DFT results

According to LDA, half-Heusler PtTiGe (F4̄3m) has a volume per atom of 16.9 Å^3/atom.

According to PET-OMAD-S (machine-learned potential), TaHfC2 (P-3m1) has a volume per atom of 12.1 Å^3/atom.

According to PBEsol, half-Heusler niobium iron antimonide has a volume per atom of 17.0 Å^3/atom.

At the SCAN level, zinc-blende GaAs (F-43m) shows a volume per atom of 22.8 Å^3/atom. When GaAs (F-43m) is measured, the volume is 22.59 Å³/atom (diffraction).

At the PET-OMat-S+D3(BJ) (machine-learned potential) level, wurtzite zinc monosulfide (P6₃mc) shows a volume per atom of 19.5 Å^3/atom. When it is measured, the volume is 19.81 Å³/atom (diffraction).

At the PET-OMAD-S (machine-learned potential) level, PbSiGe₂ (P4̄m2) shows a volume per atom of 25.9 Å^3/atom.

According to PBEsol, ZnLa (Pm3̄m) has a volume per atom of 25.1 Å^3/atom. In the lab, ZnLa (Pm-3m) shows a volume of 26.37 Å³/atom (diffraction).

According to PBE+D3(BJ), fluorite calcium difluoride has a volume per atom of 13.7 Å^3/atom. In experiments on it, the volume is 13.50 Å³/atom (100 K, diffraction).

According to LDA, rock-salt RbI (Fm-3m) (at 2 GPa) has a volume per atom of 40.3 Å^3/atom. When RbI (Fm-3m) at ambient pressure is measured, the volume is 49.47 Å³/atom (diffraction).

At the PBE level, ordered Mg₀.₅Zn₀.₅O (R3̄m) shows a volume per atom of 10.0 Å^3/atom.

According to PET-OMAD-S (machine-learned potential), PtBe₅ (F4̄3m) has a volume per atom of 8.7 Å^3/atom.

According to PET-OMAD-S+D3(BJ) (machine-learned potential), B1 sodium fluoride (ε_[111] = -1%, uniaxial) has a volume per atom of 11.9 Å^3/atom. Measurements on unstrained NaF (Fm-3m) find a volume of 12.49 Å³/atom (341 K, diffraction).